Calculations on chalcopyrite AgFeSe2 with vdW-DF3-opt2 yield a formation energy of -0.12 eV/atom.
Measurements on Ni2MnIn (Fm-3m) find a saturation moment per atom of 1.143 μB (low-temperature magnetization). With LDA, we obtain for Ni2MnIn (space group Fm-3m) a magnetic moment of 0.99 μB/atom.
When VCo3 (P63/mmc) is measured, a = 5.032, c = 12.27 Å (diffraction). Calculations on VCo3 (space group P63/mmc) with PBE yield a lattice constant a of 4.975 Å.
Calculations on inverse spinel magnesium thioindate (space group Imma) with optB86b-vdW yield a calculated least direct gap of 0.95 eV.
As measured, Dy2S3 (Pnma) has a volume of 21.40 Å³/atom (diffraction). Calculations on α-dysprosium sesquisulfide with HSEsol yield a volume of 20.7 Å³/atom.
Experimentally, Na2W2O7 (Cmce) has a formation enthalpy of -574.8 kcal/mol (298 K). Calculations on Na2W2O7 (disodium ditungstate) (space group Cmce) with RPBE yield a formation energy of -2.10 eV/atom.
As measured, Ca(OH)2 (P-3m1) has a shear modulus of 21.2 GPa (single crystal, Brillouin scattering), a Young's modulus of 38 GPa, a Poisson's ratio of 0.305, a C11 of 102 GPa (single crystal, Brillouin scattering), a C12 of 36.18 GPa (portlandite) and a C13 of 8.9 GPa (single crystal, Brillouin scattering). With r²SCAN0, we obtain for Ca(OH)2 (space group P-3m1) an isotropic shear modulus of 22.6 GPa, an isotropic Young's modulus of 56.3 GPa, an isotropic Poisson's ratio of 0.245, an elastic constant C11 of 112 GPa, an elastic constant C12 of 35.4 GPa and an elastic constant C13 of 10.5 GPa.
Measurements on Be3Al2Si6O18 (P6/mcc) find a C33 of 283.4 GPa (hexagonal, single crystal, 298 K), a C44 of 66.1 GPa (hexagonal, single crystal, 298 K) and a C66 of 91 GPa (beryl, single crystal, adiabatic). Calculations on Be3Al2Si6O18 (space group P6/mcc) with r²SCANh yield an elastic constant C33 of 296 GPa, an elastic constant C44 of 67.2 GPa and an elastic constant C66 of 92.0 GPa.